Simulation summary

r²SCAN run on Cl1 F2 Si1 in #2 finished: volume = 20.6 Å³/atom
r2SCAN, of the electrons alone, at long wavelengths run on c-BP finished: refractive index = 2.957, birefringence = 0.000 [measured: refractive index 3.32 (at 488 nm, 298 K, Brewster angle)]
PBEsol run on Au1 H1 Pd3 in #221 finished: λ × mean-squared phonon energy = 229 meV², Allen–Dynes logarithmic average frequency = 18.2 meV
perturbation theory for the dielectric response (r2SCAN) run on Al2 Ba1 Te4 in #125 finished: high-frequency dielectric constant ε∞ used in the polaron model = 6.17
HSE06 run on Fr1 La1 O2 in #152 finished: static dielectric constant κ = 11.1
r2SCAN+D4 run on Cl1 F2 N1 O2 in #1 finished: E_f = -0.48 eV/atom
r2SCAN+rVV10, from the Fermi surface run on C1 Cl1 Ho1 in #12 finished: ⟨ωp⟩ = 4.07 eV
r²SCAN run on Sb1 Sn1 Ti1 in #70 finished: theoretical density = 7.32 g/cc, decomposition energy ΔEd (compound minus competing phases) = 49 meV per atom, cohesive energy Ec = 3.83 eV/atom, DOS at EF = 0.52 per eV per atom
r²SCAN run on As1 Ir2 in #225 finished: theoretical density = 16.24 g/cc, decomposition energy ΔEd (compound minus competing phases) = 235 meV per atom, cohesive energy Ec = 5.75 eV/atom, DOS at EF = 0.27 per eV per atom
PBEsol, from the optical spectrum run on Cd2 Hg1 Pd3 in #123, wavelength: 800, thickness: 10 finished: intraband plasma energy ħω_p = 6.76 eV
r2SCAN+rVV10 run on Ac1 K1 O2 in #166 finished: theoretical Eg (direct) = 4.00 eV
r²SCAN run on B2 Na2 O6 Pt1 in #148 finished: theoretical density = 5.30 g/cc, decomposition energy ΔEd (compound minus competing phases) = 11 meV per atom, cohesive energy Ec = 5.32 eV/atom
PBEsol run on Cs2 Na1 Sb1 Se4 in #121 finished: largest e33 over all crystal orientations = 0.41 C/m2, dh = 0.0 pC/N, maximum electromechanical coupling coefficient k_t² = 11.6 %, maximum effective transverse piezoelectric coefficient e31,f = 0.71 C/m2
anisotropic Eliashberg theory in r2SCAN run on Al1 Be1 Sc2 in #225 finished: Tc (anisotropic Eliashberg, r2SCAN) = 0.0 K
r2SCAN's bands with HSE06's correction to the gap (with spin-orbit coupling) run on LuSI in Pmmn, temperature: 300, carriers: holes, doping: 19 finished: theoretical Eg (with SOC) = 3.14 eV
r2SCAN, from the optical spectrum run on trigonal BaSi₂ finished: intraband plasma energy ħω_p = 3.45 eV
r2SCAN+rVV10 run on double perovskite Cs₂BiInBr₆ in #225 finished: E_f = -1.33 eV/atom
r2SCAN+rVV10 run on MgHf2N3 in P-3m1 finished: theoretical density = 10.43 g/cc, decomposition energy ΔEd (compound minus competing phases) = 37 meV per atom, cohesive energy Ec = 6.74 eV/atom, DOS at EF = 0.15 per eV per atom
HSE06 run on O4 Y2 in #14 finished: theoretical Eg (direct) = 5.93 eV
r2SCAN+rVV10 run on As4 I1 K1 O6 in #191 finished: volume = 18.1 Å³/atom [measured: volume 18.45 Å³/atom (diffraction)]
r2SCAN+rVV10 run on Bi1 I1 O6 Zr1 in #14 finished: theoretical density = 7.09 g/cc, decomposition energy ΔEd (compound minus competing phases) = 46 meV per atom, cohesive energy Ec = 4.80 eV/atom
r2SCAN, from the Fermi surface run on Mg1 Pb1 Y1 in #139 finished: ⟨ωp⟩ = 2.97 eV
r²SCAN run on H1 Mo1 in #131 finished: E_f = 0.18 eV/atom
r2SCAN+D4 run on P1 S4 Sb1 in #2 finished: minimum optical phonon frequency at q = 0 = 51 1/cm, frequency of the highest optical mode at the Γ point (LO–TO splitting included) = 615 1/cm